Computed values

BaGa$_2$Te$_2$Se$_2$ [Cccm, orthorhombic] by r2SCAN and r2SCAN+rVV10 -> optical dielectric constant 6.45, ionic part of the relative permittivity 3.89, refraction index 2.54, birefringence δ 0.478, normal-incidence reflectance below the band gap 0.189, α$_{el}$ 34.7 Å³ per formula unit
NaLi3(NH2)4 [I-4] by r2SCAN -> optical dielectric constant 2.48, ionic part of the relative permittivity 2.97, refraction index 1.57, birefringence δ 0.012, normal-incidence reflectance below the band gap 0.050, α$_{el}$ 11.3 Å³ per formula unit
Sr$_2$Pb$_2$EuCu$_3$O$_8$ [P4/mmm, tetragonal] by PBEsol+U (remark: has imaginary modes) -> optical dielectric constant 7.18, refraction index 2.68, birefringence δ 0.277, normal-incidence reflectance below the band gap 0.208, α$_{el}$ 36.8 Å³ per formula unit, highest infrared-active longitudinal optical mode frequency 657 1/cm
Bi2AlSe2BrCl4 [P-1] by HSE06 -> optical dielectric constant 5.49, refraction index 2.34, birefringence δ 0.543, normal-incidence reflectance below the band gap 0.161, α$_{el}$ 39.6 Å³ per formula unit
Ca$_2$In$_2$O$_5$ [Ima2, orthorhombic] by HSE06 -> optical dielectric constant 3.67, refraction index 1.92, birefringence δ 0.014, normal-incidence reflectance below the band gap 0.099, α$_{el}$ 14.3 Å³ per formula unit
C$_8$H$_{24}$FeGe$_4$N$_2$S$_{10}$ [I$\bar{4}$, tetragonal] by r2SCAN+rVV10 and HSE06 -> optical dielectric constant 3.81, refraction index 1.95, birefringence δ 0.029, normal-incidence reflectance below the band gap 0.104, α$_{el}$ 71.8 Å³ per formula unit, highest infrared-active longitudinal optical mode frequency 3176 1/cm
RbNbO(SO$_4$)$_2$ [Pnma, orthorhombic] by r2SCAN (remark: has imaginary modes) -> optical dielectric constant 2.70, refraction index 1.64, birefringence δ 0.154, normal-incidence reflectance below the band gap 0.059, α$_{el}$ 17.0 Å³ per formula unit, highest infrared-active longitudinal optical mode frequency 1366 1/cm
FeO [C2/c] by r2SCAN+U and HSE06 -> optical dielectric constant 4.90, ionic part of the relative permittivity 10.5, refraction index 2.21, birefringence δ 0.060, normal-incidence reflectance below the band gap 0.143, α$_{el}$ 2.78 Å³ per formula unit [expt.: FeO (Fm-3m): refractive index = 2.32 (at 589 nm, approximate value); FeO (rocksalt, Fm-3m): electronic permittivity = 9.6 (nonstoichiometric Fe1-xO, infrared)]
vacancy-ordered double perovskite rubidium hexachlorotellurate [Fm$\bar{3}$m, cubic] by r2SCAN and r2SCAN+rVV10 -> optical dielectric constant 3.32, ionic part of the relative permittivity 4.17, refraction index 1.82, birefringence δ 0.000, normal-incidence reflectance below the band gap 0.085, α$_{el}$ 27.2 Å³ per formula unit [expt.: refractive index = 1.867 (powder, at 589 nm, grain immersion in white light)]
MnP$_2$O$_8$ [C2/c, monoclinic] by r2SCAN+U and HSE06 -> optical dielectric constant 3.45, ionic part of the relative permittivity 3.75, refraction index 1.86, birefringence δ 0.215, normal-incidence reflectance below the band gap 0.090, α$_{el}$ 14.6 Å³ per formula unit
InCrO$_3$ [R$\bar{3}$, rhombohedral] by r2SCAN+U and HSE06 -> optical dielectric constant 4.57, ionic part of the relative permittivity 6.77, refraction index 2.14, birefringence δ 0.042, normal-incidence reflectance below the band gap 0.132, α$_{el}$ 7.28 Å³ per formula unit
Al3CrS6 [R3] by HSE06 -> optical dielectric constant 6.55, refraction index 2.56, birefringence δ 0.149, normal-incidence reflectance below the band gap 0.192, α$_{el}$ 27.4 Å³ per formula unit
Ca3GaN3 [P63/m] by HSE06 -> optical dielectric constant 5.29, refraction index 2.30, birefringence δ 0.276, normal-incidence reflectance below the band gap 0.155, α$_{el}$ 15.7 Å³ per formula unit
SrFe(CO$_3$)$_2$ [P$\bar{1}$, triclinic] by r2SCAN+U and HSE06 -> optical dielectric constant 2.79, ionic part of the relative permittivity 7.29, refraction index 1.67, birefringence δ 0.195, normal-incidence reflectance below the band gap 0.063, α$_{el}$ 10.6 Å³ per formula unit
Zr$_3$SiO$_8$ [I$\bar{4}$2m, tetragonal] by HSE06 -> optical dielectric constant 4.35, refraction index 2.09, birefringence δ 0.058, normal-incidence reflectance below the band gap 0.124, α$_{el}$ 16.2 Å³ per formula unit
zinc-blende cadmium sulphide [F$\bar{4}$3m, cubic] by HSE06 -> optical dielectric constant 5.15, refraction index 2.27, birefringence δ 0.000, normal-incidence reflectance below the band gap 0.151, α$_{el}$ 7.04 Å³ per formula unit [expt.: electronic permittivity = 5.27 (zincblende), refractive index = 2.5 (hawleyite, at 589 nm); CdS (P63mc): size of the birefringence = 0.017 (single crystal, at 1400 nm)]
SrNiF4 [Cmc21] by HSE06 -> optical dielectric constant 2.28, refraction index 1.51, birefringence δ 0.038, normal-incidence reflectance below the band gap 0.041, α$_{el}$ 5.74 Å³ per formula unit
ZnBe$_2$S$_3$ [Fdd2, orthorhombic] by HSE06 -> optical dielectric constant 5.01, refraction index 2.24, birefringence δ 0.012, normal-incidence reflectance below the band gap 0.146, α$_{el}$ 13.1 Å³ per formula unit
InTiNbO$_6$ [P$\bar{3}$1c, trigonal] by r2SCAN (remark: has imaginary modes) -> optical dielectric constant 5.32, refraction index 2.31, birefringence δ 0.329, normal-incidence reflectance below the band gap 0.156, α$_{el}$ 14.7 Å³ per formula unit, highest infrared-active longitudinal optical mode frequency 748 1/cm
AlTa$_3$(PO$_4$)$_6$ [R3, rhombohedral] by r2SCAN -> optical dielectric constant 2.99, ionic part of the relative permittivity 6.06, refraction index 1.73, birefringence δ 0.030, normal-incidence reflectance below the band gap 0.071, α$_{el}$ 44.7 Å³ per formula unit
YRuO$_4$ [P2$_1$/c, monoclinic] by HSE06 -> optical dielectric constant 7.10, refraction index 2.66, birefringence δ 0.291, normal-incidence reflectance below the band gap 0.206, α$_{el}$ 11.5 Å³ per formula unit
Mg$_3$MnSe$_4$ [Pmn2$_1$, orthorhombic] by r2SCAN+rVV10 and HSE06 -> optical dielectric constant 4.49, ionic part of the relative permittivity 2.45, refraction index 2.12, birefringence δ 0.028, normal-incidence reflectance below the band gap 0.129, α$_{el}$ 26.5 Å³ per formula unit
BaSiB$_2$Se$_6$ [P1, triclinic] by HSE06 -> optical dielectric constant 6.16, refraction index 2.48, birefringence δ 0.094, normal-incidence reflectance below the band gap 0.181, α$_{el}$ 34.5 Å³ per formula unit
cubic iron(II) disulfide by HSE06 -> optical dielectric constant 9.97, refraction index 3.16, birefringence δ 0.000, normal-incidence reflectance below the band gap 0.269, α$_{el}$ 7.05 Å³ per formula unit [expt.: electronic permittivity = 21.32 (infrared reflectivity oscillator fit), refractive index = 3.07]